First-principles data

[HSE06 hybrid DFT] orthorhombic MgInBr3 (Pnma, No. 62), (0 1 0) surface plane, 7.8 Å slab: electron affinity (EA) = 2.72 eV
[HSE06 hybrid DFT] rhombohedral Zr8C5N3 (R-3m, No. 166), S-on-C substitution (site 2 of 3), substitution level 1/10: substitutional energy = 0.06 eV
[PET-OMAD-S (machine-learned potential)] monoclinic SnPtS3Te (Cm, No. 8), P-on-Te substitution (site 1 of 2), substitution level 1/4 (remark: doubtful: it includes the strain energy of another functional's geometry): substitutional energy = 0.46 eV
[HSE06 hybrid DFT] hexagonal Na3Sr3Sb2Bi (P-62m, No. 189), (10-10) surface plane, 14.2 Å slab: computed band gap Eg = 0.83 eV
[vdW-DF-C09] tetragonal PtIn5 (I4/mcm, No. 140), (1 1 0) surface plane, 3.5 Å slab (remark: doubtful: it includes the strain energy of another functional's geometry): E_surf = 0.86 J m⁻²
[r²SCAN+D3(BJ)] Zr2VTe6 (C2/m): N(E) within ~0.4 eV of EF = 0.432 states/eV per atom, spin polarization near the Fermi level = 48.00 %, maximum local spin moment = 1.850 μB
[HSE06 hybrid DFT] orthorhombic TaNbNi (Fddd, No. 70), (1 0 0) surface plane, 3.8 Å slab: WF = 4.34 eV
[r²SCAN+D3(BJ)] orthorhombic Pt5PdZn2 (Pbam, No. 55), Cu-on-Zn substitution, substitution level 1/8 (remark: doubtful: it includes the strain energy of another functional's geometry): substitutional energy = 0.98 eV
[vdW-DF3-opt1] monoclinic Nb2NiGe2 (C2/m, No. 12), (0 0 1) surface plane, 8.2 Å slab: N(E) within ~0.2 eV of EF = 0.571 states/eV per atom
[HSE06 hybrid DFT] cubic Rh2ZnGe (Fm-3m, No. 225), (1 1 0) surface plane, 4.2 Å slab: WF = 4.70 eV
[DFT (PBEsol)] monoclinic La2In2Zn2TeSe5 (Pm, No. 6): computed band gap Eg = 0.77 eV
[MS-B86bl] orthorhombic Pd2In (Pnma, No. 62), (0 1 0) surface plane, 10.4 Å slab: WF = 4.39 eV
[HSE06 hybrid DFT] trigonal Mn2Co3Ge (P-3m1, No. 164), (10-10) surface plane, 6.9 Å slab: magnetic moment = 1.95 μ_B/atom
[SG4] In2AlF6 (C2/m), (010) surface, 7.2 Å film: computed band gap Eg = 0.00 eV
[v2-sregTM] triclinic Ge7Si5C4 (P1, No. 1), P-on-C substitution (site 1 of 4), substitution level 1/8: N(E) within ~0.4 eV of EF = 0.163 states/eV per atom
[SOGGA] MgRh2Ni (I-4m2), neutral N interstitial, 32-atom cell, from the pure elements (remark: doubtful: it includes the strain energy of another functional's geometry): formation energy = -0.15 eV
[r²SCAN+rVV10] monoclinic AgInSe2O8 (C2/m, No. 12), neutral Se interstitial, 36 atoms per supercell, pure elements as reference: formation energy = 1.50 eV
[PBEsol+DMFT] hexagonal Co7Ge4 (P-6m2, No. 187), Pt-on-Co substitution (site 1 of 4), substitution level 1/21: highest long-lived on-site d-electron moment in the paramagnetic (PM) phase = 0.543 μB, largest instantaneous d-shell moment m_inst = 1.503 μB
[BEEF-vdW] ScPdIn2, (001) film, approximately 11 Å thick, indexed in the ordered unit cell, with Mg on the outermost In sites: WF = 3.55 eV
[r2SCAN meta-GGA] rhombohedral NaTmS2 (R-3m, No. 166), (11-20) surface plane, 3.9 Å slab: computed band gap Eg = 0.90 eV
[DFT (PBEsol)] cubic MnPtCuAl (F-43m, No. 216), (1 1 0) surface plane, 4.2 Å slab: magnetic moment = 1.08 μ_B/atom
[rVV10] monoclinic SrBi2O4 (C2/m, No. 12), Pd-on-Bi substitution (site 2 of 2), 25% Pd doping (remark: doubtful: the moment doesn't fit the electron count, so bands are partly filled on this k-mesh): total spin magnetic moment of the cell = 0.800 μB, maximum local spin moment = 0.283 μB
[r²SCAN+rVV10] tetragonal WO3 (P4/ncc), Au substituting for W, 1 in 8: total spin magnetic moment of the cell = 1 μB, maximum local spin moment = 0.570 μB
[AM05] hexagonal LaInAl (P-6m2, No. 187), (11-20) surface plane, 9.5 Å slab (remark: doubtful: it includes the strain energy of another functional's geometry): E_surf = 1.12 J m⁻²
[DFT (PBEsol)] monoclinic Li3Ag4Au4 (Cm, No. 8): N(E) within ~0.4 eV of EF = 0.258 states/eV per atom, enthalpy of mixing ΔH_mix from the C2/m end members Li3Au8 and Li3Ag8 = -33.44 meV atom⁻¹
[rev-vdW-DF2] tetragonal AgGa6 (P4/mmm, No. 123), Sn-on-Ga substitution (12-fold site), substitution level 1/24: N(E) within ~0.4 eV of EF = 0.374 states/eV per atom
[PET-OMat-S (machine-learned potential)] hexagonal Sc2Ni3Ge (P63/mmc, No. 194): Hill shear modulus = 65.60 GPa, modulus of elasticity (Hill average) = 168.8 GPa, elastic stiffness c11 = 237.2 GPa, elastic stiffness c12 = 71.68 GPa, elastic stiffness c13 = 77.81 GPa, elastic stiffness c33 = 258.2 GPa
[r2SCAN meta-GGA] hexagonal BaAlBO3F2 (P-62c, No. 190): lattice parameter a = 4.887 Å, unit-cell edge length c = 9.372 Å [experimental value: a = 4.888, c = 9.403 Å (single crystal, 296 K, single-crystal X-ray diffraction)]
[HSE06 hybrid DFT] monoclinic Rb2Al2Se3S (Pm, No. 6): theoretical density = 2.900 g/cm^3, mean nearest-neighbor separation = 2.612 Å, lattice parameter a = 7.387 Å, b-axis length = 6.003 Å, unit-cell edge length c = 7.334 Å, ∠(a, c) of the conventional cell = 119.6 °
[r²SCAN+D3(BJ)+SOC] Hf3ZrRh2 (P4/mmm) (remark: doubtful: it includes the strain energy of another functional's geometry): formation energy per atom = -0.62 eV per atom
[optPBE-vdW] orthorhombic Ti2WMoS8 (Imm2, No. 44) (remark: doubtful: the average over energy may be far from the value at the Fermi level itself, and can even change the other way): N(E) within ~0.4 eV of EF = 0.294 states/eV per atom
[r2SCAN meta-GGA] TlMnAlF6 (P312), O substituting for F, 1 in 18: substitutional energy = 2.05 eV